TASK predicts that InS (indium monosulfide) (Pnnm) has an effective mass of electrons of 0.56 m_e. As measured, it has an electron mass of 0.4 m_e (orthorhombic).
GGA-PBEsol predicts that Y2CuAl (P4/mmm) has a formation enthalpy of -0.33 eV per atom.
r²SCAN+rVV10 predicts that SbS2 (C2/m) has a calculated band gap of 0.91 eV.
HSE predicts that C54 titanium digermanide (uniaxially strained by +1% along [100]) has a cell volume per atom of 15.8 Å3/atom. Experimentally, unstrained TiGe2 (Fddd) has a volume of 15.97 Å³/atom (diffraction).